compound & symmetry & case & theory & remark & result & expt. \\
\hline
Na3Sr3AsSb2 & #189 & at 4.5 GPa & PET-OMat-S (machine-learned potential) & - & lowest optical phonon frequency at Γ (imaginary shown as negative) 91.80 cm⁻¹ & - \\
Mo2VRh & #123 & on the lattice of Ta2VRh & DFT (LDA) & - & near-Fermi-level density of states (DOS, window half-width ≈ 0.2 eV) 1.167 states/eV per atom; Fermi velocity averaged over the Fermi surface 2.808 10⁵ m/s & - \\
NbW & #65 & at 2.5 GPa & DFT-PBEsol & - & cell volume per atom 16.3 Å3/atom & - \\
Cs2Li2PtO4 & #12 & - & r²SCAN+D3(BJ)-ATM & doubtful & average ε_∞ 4.817; static refractive index n(0) averaged over directions 2.195 & - \\
ordered Sr5Mg0.5Cd0.5 & #139 & - & MACE-MPA-0 (machine-learned potential) & - & bulk modulus 14 GPa & - \\
full-Heusler MnFe2Si & - & -1.5% uniaxial strain along [001] & AM05 & - & near-Fermi-level density of states (DOS, window half-width ≈ 0.2 eV) 0.970 states/eV per atom; Fermi velocity averaged over the Fermi surface 1.353 10⁵ m/s; spin polarisation near the Fermi level 97.11 %; largest atomic spin magnetic moment 2.437 Bohr magnetons; strain energy 0.532 meV/atom; tension-positive uniaxial stress -1.625 GPa & - \\
Na2ScO6Cl & #148 & - & rVV10 & - & cell volume per atom 10.5 Å3/atom & - \\
KTlBa2Br6 & #146 & - & LAK & doubtful: it includes the strain energy of another functional's geometry & E_f -2.22 eV/atom & - \\
BaCa2Br6 & #162 & -1.2% uniaxial strain along [0001] & DFT (LDA) & - & theoretical E_g (direct) 4.307 eV & - \\
In4AlN3Sb2 & #44 & - & DFT-PBEsol & without LO-TO splitting & highest optical phonon frequency at Γ 638 cm⁻¹ & - \\
NbNi2Zn & #123 & - & DFT-HSE06 & - & theoretical energy band gap 0.00 eV & - \\
ordered In0.875Al0.125As & #160 & - & DFT-HSE06 & - & theoretical energy band gap 0.57 eV & - \\
Rh2MnAl & #123 & - & DFT-r2SCAN & - & lowest optical phonon frequency at Γ (imaginary shown as negative) 138.9 cm⁻¹ & - \\
A15 Ta3Au & #223 & - & SCAN & - & near-Fermi-level density of states (DOS, window half-width ≈ 0.2 eV) 1.365 states/eV per atom & - \\
ScCu4Cd & #216 & - & PET-MAD-S 1.6 (machine-learned potential) & without LO-TO splitting & highest optical phonon frequency at Γ 308 cm⁻¹ & - \\
LaCo2Si2 & I4/mmm & on the lattice of LaOs2Si2 & BEEF-vdW & - & magnetic moment 0.26 Bohr magnetons per atom & - \\
YScAlN3 & #156 & +1.6% uniaxial strain along [1-100] & PET-OMAD-S (machine-learned potential) & - & lattice thermal conductivity (κ_xx + κ_yy + κ_zz)/3 at 300 K 6.678 W/m·K; in-plane (⊥ c) lattice thermal conductivity at 300 K 7.027 W/m·K; lattice thermal conductivity κ_L along c at 300 K 5.979 W/m·K; average lattice thermal conductivity of the isotopically pure crystal at 300 K 6.679 W/m·K & - \\
ordered MnIn0.5Ga0.5 & #123 & - & AM05 & doubtful: it includes the strain energy of another functional's geometry & E_f 0.10 eV/atom & - \\
Ge2MgS2Te & P3m1 & - & DFT-r2SCAN & - & second-order elastic constant C11 79.30 GPa; second-order elastic constant C12 36.85 GPa; second-order elastic constant C13 7.16 GPa; second-order elastic constant C33 19.83 GPa; second-order elastic constant C44 -3.22 GPa & - \\
ordered Sc0.2Ga0.4Al0.4N & #160 & - & SevenNet-l3i5 (machine-learned potential) & without LO-TO splitting & highest optical phonon frequency at Γ 758 cm⁻¹ & - \\
Ge6SSe4Te & #156 & - & PET-OMat-S (machine-learned potential) & - & E_f -0.20 eV/atom & - \\
Zr3Te2Se & R32 & - & optB88-vdW & - & lowest optical phonon frequency at Γ (imaginary shown as negative) 107.3 cm⁻¹ & - \\
TaCoCu4 & #216 & on the lattice of TaIrCu4 & DFT (LDA) & - & theoretical energy band gap 0.00 eV & - \\
cubic ZrN & - & -0.8% biaxial strain in the (110) plane & r²SCAN+SOC & - & near-Fermi-level density of states (DOS, window half-width ≈ 0.2 eV) 0.318 states/eV per atom; Fermi velocity averaged over the Fermi surface 10.45 10⁵ m/s; Drude ħω_p (rms average over x, y and z) 8.923 eV; ρ × λ (directional average) 6.702 10⁻¹⁶ Ω m² & ZrN (Fm-3m): plasma energy = 7.35 eV (film, 295 K, Drude-Lorentz fit to published optical spectra) \\
BaCu2AlS4 & #121 & - & DFT-r2SCAN & - & theoretical energy band gap 0.00 eV & - \\
NbVW & #74 & - & DFT-r2SCAN & - & a-axis length 5.125 Å; lattice constant b 5.213 Å; lattice constant c 7.295 Å; density 11.17 g/cc; mean nearest-neighbor separation 2.720 Å & - \\
ordered SrMgAuSi1.5Ge0.5 & #5 & - & r²SCAN+SOC & - & near-Fermi-level density of states (DOS, window half-width ≈ 0.4 eV) 0.227 states/eV per atom; ΔE_mix vs. I-4m2 SrMgAuSi2 and I-4m2 SrMgAuGe2 -1.873 meV/atom & - \\
NaGaO2 & #166 & +2% biaxial strain in the (0001) plane & DFT-r2SCAN & - & strain perpendicular to the (0001) plane -0.923 % & - \\
TaBiV2O10 & #38 & - & PBEsol+U & doubtful & average ε_∞ 6.183; static refractive index n(0) averaged over directions 2.486 & - \\
La3NbO7 & #63 & - & r²SCAN+D3(BJ)-ATM & - & cell volume per atom 14.9 Å3/atom & volume = 15.01 Å³/atom (diffraction) \\
Ba3Lu2O7 & #139 & +2% biaxial strain in the (110) plane & MACE-MPA-0 (machine-learned potential) & - & lowest optical phonon frequency at Γ (imaginary shown as negative) 35.67 cm⁻¹ & - \\
SrRh2Zn & #166 & - & DFT-PBEsol & - & electron-phonon resistivity at 300 K 42.4 uOhm cm & - \\